Simulation summary

* SrCo$_2$P$_2$ (I4/mmm), uniaxially strained by +0.8% along [001]: GGA-PBEsol lattice parameter a 3.709 angstrom, cell parameter along the c axis 11.54 angstrom, ρ$_{calc}$ 5.596 g cm⁻³, mean NN distance 2.378 angstrom, shortest Co–X distance (X in the first shell) 2.188 angstrom, first-shell Co bond distance (max.) 2.188 angstrom; vs lab value: unstrained SrCo2P2 (ThCr2Si2 type, I4/mmm): a = 3.794, c = 11.61 Å
* Sb$_2$SSeI$_2$, two-dimensional structure: r2SCAN+D3(BJ) electron effective mass m* 0.54 m_e
* La (I4/mmm): GGA-PBEsol (remark: doubtful: the cell is unstable against strain in DFT) elastic stiffness constant C$_{11}$ 25.13 GPa, elastic stiffness constant C$_{12}$ 52.82 GPa, elastic stiffness constant C$_{13}$ 12.78 GPa, elastic stiffness constant C$_{33}$ 53.74 GPa, elastic stiffness constant C$_{44}$ 19.24 GPa
* Ga$_4$Sb$_3$P (P$\bar{4}$3m): GGA-PBE average volume per atom 28 Å³/atom
* SrPbZr$_2$O$_6$ (I$\bar{4}$2m): SevenNet-l3i5 (machine-learned potential) formation energy per atom -2.8 eV atom⁻¹
* SbNbCl$_8$ (C2/m): vdW-DF-cx density of electronic states g(E) within roughly 0.2 eV on either side of the Fermi level 0.183 states/eV per atom
* L12 Ni3Pt (Pm-3m): GGA-PBE bulk modulus B$_0$ 194 GPa
* MoRu2IrO8 (Pmmm): GGA-PBE net magnetic moment μ 0.1 μB/atom
* MgCNi$_3$ (Pm$\bar{3}$m): LAK density of electronic states g(E) within roughly 0.2 eV on either side of the Fermi level 0.875 states/eV per atom
* CuCoPtNi (Pmmm): MS2 (remark: doubtful: it includes the strain energy of another functional's geometry) formation energy per atom -0.1 eV atom⁻¹
* CoTiF$_6$ (Fm$\bar{3}$m), -4.5% biaxial (001) strain at constant perpendicular cell length: AM05 (remark: not the ground state) net magnetic moment μ 0.4 μB/atom
* Ge$_3$Si (R3m): GGA-PBE (remark: doubtful: the gap is so narrow that the bands may be inverted) electron effective mass m* 0.02 m_e
* Hf$_2$TiIrSi$_4$ (Pm), uniaxially strained by -2.25% along [010]: r²SCAN theoretical E$_{gap}$ 0.0 eV
* WSeO$_6$ (P4/mmm), at a pressure of 3 GPa: GGA-PBEsol average volume per atom 12 Å³/atom
* SiC (P3m1): PET-OMAD-S (machine-learned potential) energy per atom referenced to the P63mc structure 0.34 meV/atom
* HAlO2 (Pmn21): r²SCAN average volume per atom 7 Å³/atom; vs lab value: volume 7.05 Å³/atom (diffraction)
* CuFeRh$_2$F$_{12}$ (P$\bar{1}$): PET-OMat-S (machine-learned potential) average volume per atom 13 Å³/atom
* Pd$_5$CaSe (P4/mmm): r2SCAN+rVV10 average volume per atom 17 Å³/atom
* CdHfCl6 (R-3m): rev-vdW-DF2 ρ$_{calc}$ 3.035 g cm⁻³, mean NN distance 2.486 angstrom, cell parameter along the c axis 6.552 angstrom, mean Hf-site bond distance (CN = 6) 2.460 angstrom
* SrSnSe$_3$ (P6$_3$/mmc): PBE+D3(BJ) theoretical E$_{gap}$ 0.0 eV
* PCl$_5$ (phosphorus pentachloride) (P2$_1$/c): PBE+D3(BJ) (remark: doubtful) average volume per atom 29 Å³/atom
* NbMnCoAl (F$\bar{4}$3m), under biaxial strain of -1.5% in the (001) plane: PW91 average volume per atom 13 Å³/atom
* Bi$_2$FeAlO$_6$ (C2/m), at a pressure of 8 GPa: rSCAN (remark: doubtful: the result may owe much to the strain of another method's geometry) density of electronic states g(E) within roughly 0.2 eV on either side of the Fermi level 0.213 states/eV per atom, spin polarisation in the vicinity of the Fermi level -39.39 %, largest local magnetic moment (spin contribution) 3.562 Bohr magnetons
* HfTaTi2O8 (Pmmm): revTPSS (remark: doubtful: it includes the strain energy of another functional's geometry) formation energy per atom -3.0 eV atom⁻¹